1. IrGa3 in P42/mnm: PET-OMat-S (machine-learned potential) volume 19 Å³ per atom
2. CuAu-ordered Ga2AsSb in P-4m2: GGA-PBEsol lattice constant a 4.169 Å, lattice constant c 5.892 Å, density 5.451 g/cm³, mean distance to the nearest neighbour 2.524 Å
3. HfSnS4 in P3m1, +2% biaxial strain in the (0001) plane, other dimensions held: PBE0 calculated band gap 2.6 eV
4. Pb2 Se6 Sn1 Zr1 in Cm, monoclinic: GGA-PBEsol volume 31 Å³ per atom
5. CoAuZn2 in P4/mmm: GGA-PBE magnetic moment 0.1 μB per atom
6. Si5C7 in Amm2: rev-vdW-DF2 density of states within about 0.4 eV of the Fermi level 0.245 states/eV per atom
7. Ag1 Cu1 Pd1 Sn1 in R3m, rhombohedral, at p = 12 GPa: r²SCAN lattice constant a 4.396 Å, lattice constant c 21.60 Å, density 10.93 g/cm³, mean distance to the nearest neighbour 2.603 Å, shortest distance from Ag to its first shell of neighbours 2.546 Å, longest distance from Ag to its first shell of neighbours 3.297 Å
8. Pt1 S4 Zr1 in P2/m, monoclinic, [010], [001] shear strain component = +4.5%: vdW-DF-cx energy relative to the unstrained cell 4.775 meV/atom, shear stress 1.746 GPa
9. AlAsO4 in I-4: GGA-PBE (remark: doubtful) hole mass (harmonic mean over directions) 5.840 m_e
10. Nb1 O4 Ti1 in Pmn2<sub>1</sub>, orthorhombic, using the NbWO<sub>4</sub> cell parameters: r²SCAN mean distance to the nearest neighbour 1.964 Å, mean distance from the Ti site to its 6 nearest neighbours 1.995 Å
11. boron antimonide (BSb), 2D slab: HSE06@PBE calculated smallest direct gap 0.609 eV
12. 2H-SiC in P63mc, at 12 GPa, started as wurtzite: AM05 enthalpy relative to the P63mc (form 1) structure 3.98 meV/atom
13. O6 Sb1 Sr2 Ta1 in P4/mmm, tetragonal, at p = 8 GPa: PET-MAD-S 1.6 (machine-learned potential) volume 13 Å³ per atom
14. TaMoS2Te2 in P-6m2, -0.8% uniaxial strain along [0001]: vdW-DF-cx volume 21 Å³ per atom
15. C4 Ta5 Ti3 in P3m1, trigonal, uniaxially strained by -1.5% along [0001], zero transverse strain: GGA-PBEsol (remark: doubtful: the average over energy may be far from the value at the Fermi level itself, and can even change the other way) density of states within about 0.4 eV of the Fermi level 0.612 states/eV per atom
16. Ge2 Nb1 O6 Zr1 in Amm2, orthorhombic: r²SCAN density of states within about 0.2 eV of the Fermi level 0.344 states/eV per atom
17. Bi1 Li2 Nb1 O6 in R-3, rhombohedral, biaxially strained by +2.4% in the (0001) plane: GGA-PBEsol volume 11 Å³ per atom
18. copper indium diselenide (CuInSe<sub>2</sub>) in P3m1, trigonal: vdW-DF-cx volume 25 Å³ per atom; vs experimental value: CuInSe2 (I-42d): volume = 24.30 Å³/atom (293 K, diffraction)
19. scandium aluminate (ScAlO<sub>3</sub>) in I4/mcm, tetragonal: DFT-LDA formation energy -3.7 eV per atom
20. Bi1 Ni6 Sb1 Sn2 in Pmm2, orthorhombic: DFT-LDA calculated band gap 0.0 eV
21. Si2 Ti1 Zr1 in Pmn2<sub>1</sub>, orthorhombic: GGA-PBEsol volume 16 Å³ per atom
22. Re2 S3 Se1 in P3m1, trigonal: DFT-LDA (remark: without LO-TO splitting) highest zone-center phonon 374 cm⁻¹
23. Cd1 Ho4 Ni1 in F-43m, cubic: GGA-PBE lattice constant a 13.42 Å; vs experimental value: a = 13.396 Å (Guinier powder X-ray diffraction)
24. zirconium titanate (ZrTiO<sub>4</sub>) in P-4m2, tetragonal: HSE calculated band gap 3.9 eV; vs experimental value: ZrTiO4 (alloy, Pbcn): band gap = 3.65 eV (diffuse reflectance at room temperature)
25. copper(II) iodide (CuI<sub>2</sub>) in P4/mmm, tetragonal: PBE+D3(BJ) volume 37 Å³ per atom
26. Ag3 Au1 Sb2 Sr1 in R3m, rhombohedral: DFT-LDA volume 22 Å³ per atom
27. Cl16 Ga4 Hg11 P4 in C2/m, monoclinic, uniaxial [001] strain of +1%: DFT-LDA lattice constant a 12.56 Å, lattice constant b 6.999 Å, lattice constant c 21.96 Å, density 5.494 g/cm³, mean distance to the nearest neighbour 2.260 Å, shortest distance from Ga to its first shell of neighbours 2.133 Å; vs experimental value: Cl16 Ga4 Hg11 P4 (C2/m): a = 12.762, b = 7.353, c = 22.04 Å (293 K, X-ray diffraction, on the paper's own axes)
28. Bi2 I2 P2 Sn1 in R3m, rhombohedral: r2SCAN+D3(BJ) density of states within about 0.2 eV of the Fermi level 0.549 states/eV per atom
29. Hf1 S2 Se2 Sn1 in P3m1, trigonal, biaxially strained by -1.5% in the (0001) plane: PBE+D3(BJ) volume 23 Å³ per atom
30. zinc pyroarsenate (Zn<sub>2</sub>As<sub>2</sub>O<sub>7</sub>) in C2/m, monoclinic: HSE03 calculated smallest direct gap 3.731 eV
31. Cd2 Co3 N2 Ni3 in P4mm, tetragonal: DFT-LDA density of states within about 0.2 eV of the Fermi level 0.753 states/eV per atom, spin polarisation near the Fermi level -20.92 %, largest spin moment on one atom 0.988 μB
32. Ta1 W1 in P4/mmm, tetragonal: AM05 volume 17 Å³ per atom